At the HSE12 level, CoPt₂Ni (space group P4/mmm) shows a net magnetic moment μ of 1.11 μ_B/atom. According to vdW-DF3-opt2, Al₃CuNbTa (space group R3m) has a lowest q = 0 optical phonon frequency ν_opt (minus sign if imaginary) of 119.3 1/cm. According to PET-MAD-S 1.6 (machine-learned potential), ThCdK₂Te₄ (space group P2/m) has a bulk modulus K of 27 GPa. At the PET-OMat-S (machine-learned potential) level, GaCuHf₂ (space group Amm2) shows a bulk modulus K of 118 GPa. According to PBEsol+D3(BJ), rocksalt ZnO (space group Fm3̄m) has a mean atomic volume of 9.5 A^3/atom. Measurements on ZnO (P63mc) find a volume of 11.90 Å³/atom (298 K, diffraction). At the HSE level, TiB₃ (space group C2/m) shows a formation energy from the elements of -0.58 eV per atom. At the GGA-PBEsol level, NdTeF (space group Cmme) shows a mean atomic volume of 21.4 A^3/atom. According to r²SCAN, LuCuSe₂ (space group P3m1) has a density ρ of 6.202 g/cm^3, an average nearest-neighbor distance of 2.538 Å, a unit-cell edge length a of 4.182 Å, a lattice constant c of 7.008 Å and an average Lu-site bond length (4 nearest neighbors) of 2.650 Å. In the lab, LuCuSe2 (trigonal, P-3) shows a density of 7.35 g/cm³ (X-ray). At the r²SCAN+D3(BJ) level, LaY3O4Br2I2 (space group I4mm) shows a mean atomic volume of 22.5 A^3/atom. At the optB88-vdW level, Sn₄GeTe₅ (space group R3̄m) shows a formation energy from the elements of -0.28 eV per atom. At the GGA-PBEsol level, CsRbCa2Sb2 (space group P4mm) (remark: doubtful) shows a hole eff. mass (directional harmonic avg.) of 0.947 mₑ. According to PET-OMAD-S (machine-learned potential), BiInS₂ (space group R3m) (remark: without LO-TO splitting) has a highest Γ-point phonon frequency of 229 1/cm. According to DFT-LDA, AuAsO2 (space group P21/m) (-1.6% biaxial strain in the (001) plane) has a calculated minimum direct energy gap of 1.701 eV. According to MS2, Ga2H2IBr3 (space group P3m1) has a DOS within ~0.2 eV of EF of 0.310 states/eV per atom. According to GGA-PBEsol, Mo₂VTi₂ (space group R3̄m) has an elastic tensor component C33 of 276.4 GPa, an elastic tensor component C44 of 62.58 GPa, a Drude plasma energy ħω_p averaged over directions of 4.759 eV, a bare in-plane plasma frequency ωp,ab of 4.685 eV, a Drude plasma energy ħω_p along the c axis of 4.904 eV and a product of resistivity and electron mean free path, averaged over directions of 7.089 10⁻¹⁶ Ω m². According to r²SCAN+SOC, MoS₃ (space group Imma) (ε_biax = +1% in the (001) plane) has a mean atomic volume of 19.4 A^3/atom.